DFT results

We ran DFT-r2SCAN on Ba3CaNb2O9 [P-3m1] and found that its volume is 14.7 Å³/atom. When Hf2VTe2 [I4/mmm] is calculated with r2SCAN+rVV10, the volume is 23.5 Å³/atom. We ran r2SCAN+U on melilite Sr2CoGe2O7 and found that its volume is 14.9 Å³/atom. Experiment gives it a volume of 14.81 Å³/atom (diffraction). When KNaTe [No. 62] is calculated with DFT-HSE06, the volume is 34.2 Å³/atom. Experimentally, it has a volume of 33.78 Å³/atom (diffraction). We ran DFT-r2SCAN on ZnGeF6 [No. 148] and found that its volume is 11.8 Å³/atom. We ran DFT-r2SCAN on Hf2VAl3 [No. 166] and found that its volume is 17.3 Å³/atom. We ran DFT-r2SCAN on Co21Ga2B6 [No. 225] and found that its volume is 9.7 Å³/atom. When HgCd2Te3 [No. 9] is calculated with r2SCAN+rVV10, the volume is 34.7 Å³/atom. We ran DFT-r2SCAN on CsCl-type LiAu [No. 221] and found that its volume is 14.8 Å³/atom. We ran r2SCAN+rVV10 on Sb16Se21S3 [No. 2] and found that its volume is 27.6 Å³/atom. When AgGe2Te3 [P-3m1] is calculated with r2SCAN+rVV10, the volume is 25.2 Å³/atom. When AgIn2SbTe2 [I-4m2] is calculated with r2SCAN+rVV10, the volume is 33.9 Å³/atom.